First-principles data

BLYP predicts that beta-AgI in P63mc has a bulk modulus K of 20 GPa. In experiments on it, the bulk modulus is 24 GPa (B4, 295 K).
HSE06+D3 predicts that zircon-type DyVO4 (remark: 4f levels left out) has a calculated band gap Eg of 4.61 eV. In the lab, DyVO4 (I41/amd) shows a band gap of 3.65 eV (powder, diffuse reflectance).
vdW-DF2 predicts that Pt2Si in I4/mmm has an a of 4.063 Å and a length of lattice vector c of 6.259 Å. Measurements on it find a = 3.933, c = 5.91 Å (α, ZrH2 type, at 34 at.% Si).
DFT (r2SCAN) gives AuBe5-type ZrNi5 in F-43m a cohesive energy E_coh of 5.11 eV per atom.
r2SCAN+D4 predicts that demicheleite-(I) (BiSI) in Pnma has an a of 8.653 Å, a cell parameter along the b axis of 4.181 Å and a length of lattice vector c of 10.430 Å. Measurements on it find a = 8.516, b = 4.176, c = 10.264 Å (powder, 300 K, synchrotron XRD, on the paper's own axes).
LC-ωPBE predicts that sulvanite Cu3NbSe4 in P-43m (r2SCAN-optimized structure) has a calculated band gap Eg of 6.69 eV. Experimentally, it has a band gap of 2.13 eV (optical).
r2SCAN+D3 predicts that LaIn3 intermetallic in Pm-3m has an atomic volume of 26.5 A^3/atom.
B3LYP predicts that orthorhombic perovskite NaMnF3 has an a of 5.778 Å, a cell parameter along the b axis of 8.070 Å and a length of lattice vector c of 5.576 Å. Experiment gives NaMnF3 (Pnma) a = 5.747, b = 8.004, c = 5.548 Å (diffraction, on the paper's own axes).
HSEsol gives NiSO4·H2O in C2/c a formation energy from the elements of -1.47 eV per atom.
optB88-vdW predicts that hexagonal NbSi2 has a net magnetic moment μ of 0.00 μB per atom.
hybrid DFT (HSE06) predicts that half-Heusler TiNiSn in F-43m has a Debye temperature (ΘD) of 417 K. Measurements on it find a Debye temperature of 417 K (calorimetric, low-temperature specific heat).
B3LYP predicts that the sodium antimonide NaSb in P21/c has a calculated band gap Eg of 1.29 eV. Experiment gives it a band gap of 0.82 eV.
B3LYP predicts that FePS3 in C2/m (remark: it relaxed far from the starting structure) has an a of 6.069 Å, a cell parameter along the b axis of 10.540 Å, a length of lattice vector c of 11.362 Å and a lattice parameter β of 102.82 deg. Experiment gives it a = 5.939, b = 10.296, c = 6.716 Å (monoclinic layered, powder XRD, on the paper's own axes).
hybrid DFT (HSE06) gives γ-CuBr (r2SCAN-optimized structure) a calculated band gap Eg of 2.14 eV. In experiments on it, the band gap is 3.08 eV (γ, cubic, direct, at low temperature).
MS2 predicts that K4Nb2S11 in Pca21 has a formation energy from the elements of -1.00 eV per atom.
DFT-PBE predicts that Mg7Si4O14(OH)2 in C2 has a bulk modulus K of 129 GPa. When Mg1.75SiH0.5O4 (alloy, wadsleyite, Imma) is measured, the bulk modulus is 153 GPa (single crystal, hydrous; K0' fixed at 4, single-crystal X-ray diffraction).
CAM-B3LYP predicts that cubic BSb (r2SCAN-optimized structure) has a calculated band gap Eg of 3.87 eV.
rev-vdW-DF2 predicts that C14 Laves phase TiCr2 has an aggregate shear modulus of 70.1 GPa, an orientation-averaged Young's modulus of 189 GPa, an isotropic Poisson ratio ν of 0.347, an elastic stiffness constant C11 of 322 GPa, an elastic stiffness constant C12 of 148 GPa and an elastic stiffness constant C13 of 154 GPa.
hybrid DFT (HSE06) gives antifluorite K2Te a calculated smallest valence-to-conduction band separation at the same k-point of 2.95 eV.
r2SCAN+rVV10 gives the barium titanium oxide BaTi5O11 in P21/c a calculated smallest valence-to-conduction band separation at the same k-point of 3.11 eV.
G0W0@HSE06 predicts that In4(P2S6)3 in P21/c (geometry optimized at the r²SCAN+rVV10 level) has a calculated band gap Eg of 3.13 eV.
vdW-DF3-opt2 gives MnPSe3 in R-3 a formation energy from the elements of -0.23 eV per atom.
PBE0 predicts that Tl6SI4 in P4/mnc has an a of 9.460 Å and a length of lattice vector c of 9.942 Å. Experiment gives it a = 9.176, c = 9.588 Å (293 K, diffraction).
revPBE predicts that the dysprosium gallium oxide Dy3Ga5O12 in Ia-3d (remark: of the electrons alone, at long wavelengths) has a n of 2.05 and a double refraction of 0.000.
DFT-PBEsol gives K3SmGa3B12S12I in P6322 an atomic volume of 20.7 A^3/atom. Measurements on it find a volume of 21.05 Å³/atom (293 K, diffraction).
r2SCAN0 predicts that the europium cadmium phosphide EuCd2P2 in P-3m1 has a calculated band gap Eg of 1.90 eV. Experimentally, it has a band gap of 1.23 eV (4 K, infrared transmission edge).
DFT-PBEsol predicts that body-centered tetragonal In has an a of 3.179 Å and a length of lattice vector c of 5.061 Å. Measurements on In (I4/mmm) find a = 3.253, c = 4.946 Å (tetragonal).
r2SCAN+D4 gives orthorhombic GeS2 an atomic volume of 25.6 A^3/atom. As measured, it has a volume of 24.82 Å³/atom (diffraction).
optB86b-vdW predicts that spinel MnCr2S4 has an a of 9.978 Å. When it is measured, a = 10.11 Å (spinel).
BLYP predicts that Li2MoO4 in R-3 (remark: of the electrons alone, at long wavelengths) has a n of 1.67 and a double refraction of 0.00701.
revPBE gives chalcopyrite AgInSe2 an a of 6.271 Å and a length of lattice vector c of 12.165 Å. Experiment gives AgInSe2 (I-42d) a = 6.101, c = 11.691 Å (chalcopyrite, 301 K, X-ray powder diffraction).
revPBE predicts that Eu in Im-3m has an atomic volume of 45.1 A^3/atom.